Crystal, Space group, System, Method, Remark, Result, measured
monoclinic hafnium oxide, -, uniaxially strained by +0.8% along [010], GGA-PBE, -, m_e* 1.35 m_e, -
GaAl, "Cm, #8", -, AM05, -, density of states N(E) averaged over approximately E_F ± 0.2 eV 0.383 states/eV per atom, -
thortveitite-type In2Ge2O7, C2/m, -, PBE+D3, -, m_e* 0.24 m_e, -
GeMnO3, "R-3, #148", keeping the GeTiO3 lattice, DFT-LDA, -, largest local magnetic moment (spin contribution) 2.869 Bohr magnetons, "unstrained GeMnO3 (orthopyroxene (enstatite type), Pbca): ordered moment = 4.04 μB (for Mn, 4.2 K, second Mn sublattice, neutron diffraction)"
rutile titanium dioxide, "P42/mnm, #136", -, HSEsol, -, theoretical VBM–CBM gap 3.38 eV, band gap = 3.1 eV (rutile)
Tl2Pb2CuO6, I4/mmm, at 5 GPa, r²SCAN, -, density of states N(E) averaged over approximately E_F ± 0.4 eV 0.104 states/eV per atom, -
zinc blende SiGe, "F-43m, #216", "(001) biaxial strain, ε = -1%", PBE0, -, theoretical minimum direct band gap 3.525 eV, -
BiScSe2Te, R3m, -, DFT-LDA, -, theoretical minimum direct band gap 1.405 eV, -
BaSrHf2O6, "Imm2, #44", -, SevenNet-l3i5 (machine-learned potential), without LO-TO splitting, highest Γ-point phonon frequency 789 cm⁻¹, -
Cu6RuPdN2, P4/mmm, -, GGA-PBEsol, doubtful: it includes the strain energy of another functional's geometry, heat of formation 0.33 eV per atom, -
Fe4Pd, I4/mmm, on the lattice of Fe4Ni, revPBE, -, density of states N(E) averaged over approximately E_F ± 0.2 eV 0.792 states/eV per atom; spin polarization around the Fermi energy -34.91 %; largest local magnetic moment (spin contribution) 2.601 Bohr magnetons, -
Fe5Co2Pd2Ni, "Amm2, #38", -, EAM (force field), doubtful: it relaxed to a cell whose proportions differ from the given one's by over 8%, incompressibility 171 GPa, -
zinc blende aluminum phosphide, -, "(001) biaxial strain, ε = +1%", r²SCAN, -, cell volume per atom 20.7 Å3/atom, -
SnSi3C4, "P3m1, #156", -, GGA-PBEsol, -, elastic stiffness c33 473.8 GPa; elastic stiffness c44 119.3 GPa, -
GdYO2, "R3m, #160", "(0001) biaxial strain, ε = -2%", GGA-PBE, -, lattice parameter along the a axis 3.701 Å; lattice parameter c 18.77 Å; D_calc 6.221 g/cm³; mean nearest-neighbour (NN) spacing 2.268 Å; minimum first-shell distance around Gd 2.326 Å; longest Gd bond length in the first coordination shell 2.397 Å, -
TiS, P63/mmc, +2.25% biaxial strain in the (0001) plane, PET-OMAD-S (machine-learned potential), -, cell volume per atom 14.6 Å3/atom, unstrained TiS (P63/mmc): volume = 15.18 Å³/atom (diffraction)